Compound, Space group, Case, Method, Remark, Result, measured
CuMoRh2, "I4/mmm, #139", -, MACE-MPA-0 (machine-learned potential), -, B0 242 GPa, -
CaO2, Cmcm, +3% biaxial strain in the (001) plane, HSE06 hybrid DFT, -, calculated energy gap 4.4 eV, -
H6IrK2Na, "Fm-3m, #225", +0.8% isotropic strain within the (110) plane, r2SCAN meta-GGA, -, ΔE vs. the undeformed cell 0.372 meV atom⁻¹; avg. in-plane stress (+ = tension) 0.568 GPa, -
Mg2ScGe, P4/mmm, -, HSE06 hybrid DFT, without LO-TO splitting, top zone-centre optical mode 311 1/cm, -
AlInIr2, "P4/mmm, #123", -, HSE06 hybrid DFT, -, B0 223 GPa, -
hexagonal TeZn, "P63mc, #186", +1.2% isotropic strain within the (10-10) plane, vdW-DF3-opt1, -, atomic volume 29 A^3/atom, unstrained TeZn (P63mc): volume = 27.59 Å³/atom (diffraction)
Ge2PdPt, "Pmn21, #31", -, DFT (PBEsol), -, atomic volume 16 A^3/atom, -
LiNbPtZn, "F-43m, #216", -, r2SCAN meta-GGA, -, atomic volume 15 A^3/atom, -
HfS6TiZr, "Cm, #8", -, r2SCAN+D3(BJ), -, avg. distance from S to its 3 NNs 2.509 Å, -
Mg3Se5Zn2, "C2/m, #12", -, PBEsol+U, -, electron band mass 0.25 m_0, -
O6Pb3Sn, "R-3, #148", -1% [11-20] uniaxial strain, DFT (PBEsol), -, calculated energy gap 0.9 eV, -
Ba2OsO6, P-3m1, -, r2SCAN+D3(BJ)-ATM, -, mean electronic dielectric constant ε∞ 5.427; direction-averaged n(0) 2.330, -
As2In4NP, "R3m, #160", -, DFT (PBEsol), -, lowest zone-center optical phonon frequency (negative if imaginary) 32.81 1/cm, -
stannite Cu2ZnGeS4, I-42m, -, DFT-LDA, -, atomic volume 18 A^3/atom, -
AlBCu2Se4, "I-4, #82", -, DFT (PBEsol), -, Debye temperature from elastic constants 336.0 K, -
O4SiZn2-III, -, -, DFT (PBEsol), -, lowest zone-center optical phonon frequency (negative if imaginary) 65.76 1/cm; mean electronic dielectric constant ε∞ 3.239; direction-averaged n(0) 1.800, O4SiZn2 (willemite): refractive index = 1.691 (natural mineral)